At the DFT-PBEsol level, the HgGeSb₂ (112̄0) surface (R3m) (9.0 Å thin film) (remark: doubtful) shows a density of states within about 0.2 eV of the Fermi energy of 0.219 states/eV per atom.
At the EAM (force field) level, the (0001) surface of Ta2WCo9 (R-3m) (18.4 Å film) shows a γ_surf of 2.11 J/m².
According to DFT-PBE, a neutral vacant Al site (Va_Al) in Y₂AlSi₂ (C2/m) (35-atom supercell, referenced to the pure elements) has a defect formation energy of 1.98 eV.
At the SevenNet-0 (machine-learned potential) level, a neutral vacant Ga site (Va_Ga) in GaIn₃N₄ (P4̄3m) (32-atom supercell, referenced to the pure elements) shows a defect formation energy of 7.31 eV.
At the DFT-PBE level, Nb₂AlC MAX phase shows a computed band gap of 0.00 eV. Experiment gives Nb2AlC (P63/mmc) a band gap of 0 eV (a metal, no gap).
At the DFT-r2SCAN level, Cd replacing Sc (Cd_Sc) (site 1 of 3) in YSc₂N₃ (C2/m) (site fraction 1/8) shows a computed widest gap in the density of states around EF of 0.941 eV and a computed energy separation between the highest filled and lowest empty states of 0.000 eV.
According to HSE06@PBE, a two-dimensional crystal of ZnSnBr₆ (R3) (1L) has an ionization potential of 7.95 eV.
According to DFT-PBEsol, a neutral Li interstitial in Li2SnWO6 (R3) (40-atom cell) has a computed widest gap in the density of states around EF of 2.716 eV and a computed energy separation between the highest filled and lowest empty states of 0.000 eV.
At the PBE+D3(BJ) level, a sheet of Sn2SSe3 (P21/m) (1 layer) shows an energy of cleavage of 0.35 J/m².
At the DFT-PBEsol level, the LaCoSi (100) surface (P4/nmm) (4.0 Å thin film) shows an ionization potential of 3.07 eV.
According to rev-vdW-DF2, a two-dimensional crystal of GeSb₂Se₂Te₂ (R3m) (1L) has a ΔHf of -0.11 eV/atom.
According to DFT (LDA), a sheet of 2H-CdI2 (P-3m1) (4 layers) has a direction-averaged hole mass mh (harmonic mean) of 0.573 m0.
According to PBE+D3(BJ), TaPtAs₂Br₂ (Pm) has an average spacing between neighboring layers of 6.939 Å.
According to DFT-PBE, the rhombohedral elemental antimony (112̄0) surface (R3̄m) (17.5 Å thin film) has a work function φ of 4.33 eV. In experiments on Sb (R-3m), the work function is 4.7 eV.
According to PBE0@PBE, the (001) face of Ge (germanium) (film thickness: 4.3 Å, termination: H) has a computed band gap of 3.86 eV.
At the MACE-MPA-0 (machine-learned potential) level, ilmenite sodium metaniobate shows an average volume per atom of 13.5 Å³ per atom. As measured, it has a volume of 12.83 Å³/atom (diffraction).
At the DFT-r2SCAN level, Hg replacing Au (Hg_Au) in InAuSb₂ (P3m1) (site fraction 1/9) shows a lattice parameter a of 4.369 Å, a c of 7.753 Å, a ⟨dNN⟩ (dopant site, 4-fold coordination) of 2.872 Å and a ΔV_atom/V_atom of 1.072 %.
According to PBE+D3(BJ), a two-dimensional crystal of In₃GaSe₄ (Cm) (1L) has an energy of cleavage of 0.30 J/m².
According to DFT-PBEsol, the (110) face of CaSO₄ (anhydrous calcium sulfate) (F4̄3m) (9.0 Å thin film) has a computed Eg^dir of 4.205 eV.
At the DFT-r2SCAN level, the Al₂NP (112̄0) surface (P3m1) (7.0 Å thin film) (remark: doubtful: it includes the strain energy of another functional's geometry) shows a γ_surf of 0.47 J/m².
According to DFT-r2SCAN, Zn replacing Al (Zn_Al) (10-fold site) in alpha-La₃Al₁₁ (4.55% Zn substitution) has a density of states within about 0.4 eV of the Fermi energy of 0.306 states/eV per atom.
According to optB88-vdW, a neutral Si vacancy in beta-Si3N4 (P63/m) (42-atom cell) (remark: doubtful: the moment doesn't fit the electron count, so bands are partly filled on this k-mesh) has a total spin magnetic moment of the cell of 3.79 μB and a highest spin moment of any atom of 0.852 μB.
At the DFT-PBEsol level, a neutral vacant As site (Va_As) (site 1 of 5) in Ga₆As₅Sb (P1) (24-atom supercell, referenced to the pure elements) shows a defect formation energy of 2.64 eV.
According to optB86b-vdW, AgTaO3 (R-3c) has a computed Eg^dir of 1.891 eV.
According to DFT-PBEsol, Hf3Ge2 (P4/mbm) has a lattice parameter a of 7.099 Å and a c of 3.655 Å. Measurements on it find a = 7.06, c = 3.72 Å (U3Si2 type).
According to SevenNet-0 (machine-learned potential), GdY₂Fe₉ (R3m) has a ΔHf of -0.13 eV/atom.
At the WC level, the (110) face of GaP (gallium monophosphide) (7.8 Å thin film) (remark: doubtful: it includes the strain energy of another functional's geometry) shows a γ_surf of 0.89 J/m². In the lab, it shows a surface energy of 1.9 J/m² (zinc-blende, (110) face).
At the DFT-r2SCAN level, P replacing S (P_S) (site 2 of 3) in Cd₄Zn₂S₃Se₃ (P3m1) (site fraction 1/9) shows a computed widest gap in the density of states around EF of 1.124 eV and a computed energy separation between the highest filled and lowest empty states of 0.000 eV.
According to PET-OMat-S (machine-learned potential), the (11-20) surface of TaNbC2 (P-6m2) (9.1 Å film) has a γ_surf of 2.26 J/m².
According to DFT (LDA), SnO₂ (tin(IV) oxide) (P3₂21) has an average volume per atom of 15.4 Å³ per atom. In experiments on SnO2 (P42/mnm), the volume is 11.91 Å³/atom (diffraction).
According to DFT-PBEsol, neutral antisite Be on the Ge sublattice (Be_Ge) (site 2 of 2) in BeGeAsP (Pm) (32-atom supercell) has a density of states within about 0.4 eV of the Fermi energy of 0.187 states/eV per atom.
According to DFT-PBE, the α-niobium hemicarbide (100) surface (Pnma) (10.9 Å thin film) (remark: doubtful: it includes the strain energy of another functional's geometry) has a γ_surf of 3.14 J/m².